First-principles data

Task: estimate the PBE+SOC result for InCu2 in P6/mmm.
Answer: density of states within about 0.2 eV of the Fermi level 0.223 states/eV per atom and mean Fermi velocity 11.06 10⁵ m/s

Task: estimate the PBEsol result for Sn3Sb in Pm (cell parameters taken from Bi3Sb).
Answer: density of states within about 0.2 eV of the Fermi level 0.678 states/eV per atom

Q: What does LDA give for La3Si2 in P4/mbm?
A: The density of states within about 0.2 eV of the Fermi level is 1.125 states/eV per atom.

Q: What does SCAN give for δ-AuSn in P6_3/mmc?
A: The density of states within about 0.2 eV of the Fermi level is 0.301 states/eV per atom and the mean Fermi velocity is 11.61 10⁵ m/s.

Task: estimate the WC result for CoNiGeSi in Pmm2 (+2.4% [001] uniaxial strain, lateral dimensions fixed).
Answer: density of states within about 0.2 eV of the Fermi level 0.534 states/eV per atom and mean Fermi velocity 3.083 10⁵ m/s

Q: What does PBEsol give for Zr4CN3 in Cmmm (+2% axial strain in the [001] direction)?
A: The density of states within about 0.2 eV of the Fermi level is 0.294 states/eV per atom.

Q: What does PBE give for KMnP in P4/nmm (at p = 8 GPa) (remark: not the ground state)?
A: The density of states within about 0.2 eV of the Fermi level is 0.488 states/eV per atom, the spin polarisation near the Fermi level is -24.62 % and the largest spin moment on one atom is 1.387 μB.
Measurements on KMnP (P4/nmm) at ambient pressure find an ordered moment of 3.96 μB (powder, for Mn, 12 K, neutron diffraction).

Q: What does PW91 give for TaGeSi in Cm?
A: The density of states within about 0.2 eV of the Fermi level is 0.263 states/eV per atom.

Task: estimate the r2SCAN+rVV10 result for W2N in P-3m1 (cell parameters taken from Ta2N).
Answer: density of states within about 0.2 eV of the Fermi level 0.762 states/eV per atom and mean Fermi velocity 5.814 10⁵ m/s

Q: What does PBE give for NiCu2Al in Cmmm (+1.5% biaxial strain in the (010) plane)?
A: The density of states within about 0.2 eV of the Fermi level is 0.531 states/eV per atom, the mean Fermi velocity is 4.643 10⁵ m/s, the energy relative to the unstrained cell is 1.077 meV/atom and the mean in-plane stress, positive in tension is 0.781 GPa.

Q: What does rev-vdW-DF2 give for SnReSe4 in P-3m1 (at p = 1 GPa)?
A: The density of states within about 0.2 eV of the Fermi level is 0.461 states/eV per atom, the spin polarisation near the Fermi level is 51.70 % and the largest spin moment on one atom is 0.866 μB.

Task: estimate the PW91 result for FePtAuNi in Pmmm (remark: not the ground state).
Answer: density of states within about 0.2 eV of the Fermi level 0.924 states/eV per atom, mean Fermi velocity 2.683 10⁵ m/s, spin polarisation near the Fermi level -67.37 % and largest spin moment on one atom 3.100 μB

Q: What does PBE give for AuBSe2 in P3m1?
A: The density of states within about 0.2 eV of the Fermi level is 0.271 states/eV per atom.

Task: estimate the r²SCAN result for HfTi3N4 in C2/m (+4.5% biaxial strain in the (001) plane).
Answer: density of states within about 0.2 eV of the Fermi level 0.464 states/eV per atom, energy relative to the unstrained cell 65.99 meV/atom and mean in-plane stress, positive in tension 21.66 GPa

Task: estimate the PBE result for PdCuAuSn in F-43m (at p = 5 GPa).
Answer: density of states within about 0.2 eV of the Fermi level 0.380 states/eV per atom and mean Fermi velocity 8.738 10⁵ m/s

Q: What does PBEsol give for MnCoGeSi in P2_1 (ε_biax = +2% in the (001) plane)?
A: The density of states within about 0.2 eV of the Fermi level is 0.812 states/eV per atom and the spin polarisation near the Fermi level is -29.20 %.

Task: estimate the r²SCAN result for Ba2NbSnO6 in P4/mmm (remark: doubtful).
Answer: density of states within about 0.2 eV of the Fermi level 0.116 states/eV per atom

Task: estimate the PBE+D3(BJ) result for In2Sb2SeTe5 in Cm (cell parameters taken from Bi2Sb2SeTe5) (remark: doubtful).
Answer: density of states within about 0.2 eV of the Fermi level 0.170 states/eV per atom

Q: What does PBEsol give for ScMoGa2 in Pmm2 (+2% biaxial strain in the (001) plane, other dimensions held)?
A: The density of states within about 0.2 eV of the Fermi level is 0.716 states/eV per atom, the mean Fermi velocity is 3.070 10⁵ m/s, the energy relative to the unstrained cell is 11.52 meV/atom and the mean in-plane stress, positive in tension is 5.406 GPa.

Q: What does PBEsol give for Ti2GaAl in Cmmm (-0.75% biaxial strain in the (100) plane)?
A: The density of states within about 0.2 eV of the Fermi level is 0.833 states/eV per atom, the mean Fermi velocity is 3.283 10⁵ m/s, the energy relative to the unstrained cell is 1.807 meV/atom and the mean in-plane stress, positive in tension is -1.825 GPa.

Q: What does MS2 give for a 2D sheet of TiSSe?
A: The density of states within about 0.2 eV of the Fermi level is 0.135 states/eV per atom.

Q: What does RPBE give for ThCr2Si2-type LaCo2P2 in I4/mmm?
A: The density of states within about 0.2 eV of the Fermi level is 0.708 states/eV per atom, the spin polarisation near the Fermi level is 39.56 % and the largest spin moment on one atom is 0.408 μB.
As measured, it has an ordered moment of 0.44 μB (for Co, by neutron diffraction, on a polycrystal).

Task: estimate the r²SCAN result for 2H-Ag.
Answer: density of states within about 0.2 eV of the Fermi level 0.266 states/eV per atom and mean Fermi velocity 14.43 10⁵ m/s

Q: What does PBE give for TaNbP2 in Pmm2 (+0.8% axial strain in the [010] direction)?
A: The density of states within about 0.2 eV of the Fermi level is 0.177 states/eV per atom, the energy relative to the unstrained cell is 0.958 meV/atom and the uniaxial stress, positive in tension is 2.334 GPa.